{"formula": "Bi2Te3", "sg": "R-3m, rhombohedral", "case": "two-dimensional structure, 2 layers", "measured": "Bi2Te3 (R-3m): ionisation energy 5.3 eV (photoemission threshold)", "xc": "vdW-DF-cx", "ionization potential [eV]": 4.98}
{"formula": "zincblende MgSe(110) slab", "sg": "F-43m, cubic", "case": "10.5 Å film", "xc": "HSE06@PBE", "ionization potential [eV]": 6.85}
{"formula": "Pb2SnS2Se", "sg": "P3m1", "case": "(11-20) surface, 8.5 Å film", "xc": "HSEsol", "ionization potential [eV]": 4.87}
{"formula": "HfThSi2O8(100) slab", "sg": "I-4m2, tetragonal", "case": "3.4 Å film", "xc": "r2SCAN+rVV10", "ionization potential [eV]": 7.25}
{"formula": "Zn2Ti3O8(0001) slab", "sg": "R-3m, rhombohedral", "case": "9.4 Å film", "xc": "DFT-LDA", "ionization potential [eV]": 7.12}
{"formula": "Al6AsP2Sb3(010) slab", "sg": "Cm, monoclinic", "case": "12.4 Å film", "xc": "DFT (PBE)", "ionization potential [eV]": 4.75}
{"formula": "TiGeO4(100) slab", "sg": "Cmmm, orthorhombic", "case": "9.6 Å film", "xc": "RPBE", "ionization potential [eV]": 7.26}
{"formula": "ordered Ga0.2Al0.8P0.6As0.4(100) slab", "sg": "Imm2, orthorhombic", "case": "7.9 Å film", "xc": "DFT (PBEsol)", "ionization potential [eV]": 5.55}
{"formula": "PbCdTe2", "sg": "R-3m", "case": "(11-20) surface, 8.8 Å film", "xc": "DFT (PBEsol)", "ionization potential [eV]": 4.72}
{"formula": "Au2O3(010) slab", "sg": "Fdd2, orthorhombic", "case": "12.8 Å film", "xc": "DFT (PBEsol)", "ionization potential [eV]": 6.54}
{"formula": "SiSSe", "case": "two-dimensional structure", "xc": "HSE06@PBE", "remark": "doubtful", "ionization potential [eV]": 6.47}
{"formula": "SnGeBi4Te8", "sg": "C2/m", "case": "sheet, 1 layer", "xc": "rVV10", "ionization potential [eV]": 5.18}
{"formula": "K4ZnPAs(11-20) slab", "sg": "R3m, rhombohedral", "case": "11.3 Å film", "xc": "DFT (PBEsol)", "ionization potential [eV]": 2.80}
{"formula": "CdCl2-type CoCl2", "sg": "R-3m, rhombohedral", "case": "two-dimensional structure, 1 layer", "xc": "r2SCAN+rVV10", "ionization potential [eV]": 6.87}
{"formula": "Sc3AlN4", "sg": "C2/m", "case": "(010) surface, 7.7 Å film", "xc": "r2SCAN meta-GGA", "ionization potential [eV]": 3.56}
{"formula": "BiSb3Se2Te4", "case": "sheet", "xc": "DFT (PBE)", "ionization potential [eV]": 5.11}
{"formula": "MoSe2", "case": "neutral Va_Se center in a sheet, 36-atom cell", "xc": "DFT (PBEsol)", "ionization potential [eV]": 5.41}
{"formula": "ordered Sn0.5Ge0.5Se0.5Te0.5", "sg": "Pmc2_1, orthorhombic", "case": "two-dimensional structure, 1 layer", "xc": "DFT (PBE)", "remark": "doubtful", "ionization potential [eV]": 4.15}
{"formula": "Ga2O3", "case": "(100) film, about 12 Å thick, with In for the outermost Ga", "xc": "AM05", "ionization potential [eV]": 6.85}
{"formula": "orthorhombic MgGeN2(010) slab", "case": "10.0 Å film", "xc": "DFT (PBE)", "ionization potential [eV]": 5.48}
{"formula": "1T-SnSe2", "sg": "P-3m1", "case": "sheet, 1 layer", "xc": "RPBE", "ionization potential [eV]": 5.89}
{"formula": "Ba2Si(111) slab", "sg": "Fm-3m, cubic", "case": "9.3 Å film", "xc": "DFT (PBEsol)", "ionization potential [eV]": 2.06}
{"formula": "rhombohedral BiAlO3", "sg": "R3c", "case": "(11-20) surface, 5.4 Å film", "xc": "PBE+D3(BJ)", "ionization potential [eV]": 5.09}
{"formula": "zinc-blende ZnS", "sg": "F-43m", "case": "(110) surface, 5.7 Å film", "measured": "ionisation energy 7.5 eV ((110) face, photoemission)", "xc": "HSE06+D3(BJ)", "ionization potential [eV]": 6.68}